Within BLYP, AlB$_3$N$_4$ [P$\bar{4}$m2, tetragonal] (at 12 GPa) is found to have a calculated smallest direct gap of 3.851 eV.

Within PBEsol+D3(BJ), BeCd$_2$Te$_3$ [P3m1, trigonal] (+2.4% biaxial strain in the (0001) plane, other dimensions held) is found to have a calculated smallest direct gap of 1.119 eV.

When unstrained ZnSe (F-43m) is measured, the band gap is 2.58 eV (298 K, direct). ZnSe [R3m] (+2% biaxial strain in the (0001) plane, other dimensions held) was studied in LC-ωPBE, where its calculated smallest direct gap equals 6.940 eV, its energy relative to the unstrained cell equals 9.544 meV/atom and its mean in-plane stress, positive in tension equals 3.333 GPa.

Within PBEsol+D3(BJ), KAlSiO$_4$ [I$\bar{4}$, tetragonal] is found to have a calculated smallest direct gap of 4.839 eV.

Ag2SiSe3 [P21/c] was studied in DFT (r2SCAN), where its calculated smallest direct gap equals 1.236 eV.

Within SOGGA11-X, MgCu2SnTeSe3 [Cm] is found to have a calculated smallest direct gap of 2.731 eV.

CsLiSeO$_4$ [F$\bar{4}$3m, cubic] was studied in hybrid DFT (HSE06), where its calculated smallest direct gap equals 6.142 eV.

In experiments on unstrained SnO2 (P42/mnm), the band gap is 3.6 eV (300 K, optical). Within DFT (LDA), tetragonal rutile tin(IV) oxide (-1% uniaxial strain along [001]) is found to have a calculated smallest direct gap of 0.959 eV.

Within DFT (LDA), NaTlS [P3m1, trigonal] is found to have a calculated smallest direct gap of 1.617 eV.

Within RS-DDH, Zn4SSe3 [P3m1] (-1% biaxial strain in the (0001) plane) is found to have a calculated smallest direct gap of 2.660 eV.

Within sX-LDA, AcRhH$_6$ [R$\bar{3}$m, rhombohedral] (-1% biaxial strain in the (0001) plane) is found to have a calculated smallest direct gap of 2.835 eV, an energy relative to the unstrained cell of 1.135 meV/atom and a mean in-plane stress, positive in tension of -1.654 GPa.

CaMg$_2$H$_6$ [P4/mmm, tetragonal] (on the lattice of SrMg2H6) was studied in hybrid DFT (HSE06), where its calculated smallest direct gap equals 3.504 eV.

Pb$_2$GaNbO$_6$ [I4/m, tetragonal] was studied in hybrid DFT (HSE06), where its calculated smallest direct gap equals 3.720 eV.

InAlS$_3$ [R3c, rhombohedral] (-3% uniaxial strain along [0001]) was studied in TASK, where its calculated smallest direct gap equals 3.310 eV.

RbNbO3 [P4mm] (on the lattice of KNbO3) was studied in vdW-DF-cx, where its calculated smallest direct gap equals 2.167 eV.

Within DFT (r2SCAN), KAl$_2$BiO$_6$ [R3, rhombohedral] (at 8 GPa) is found to have a calculated smallest direct gap of 0.752 eV.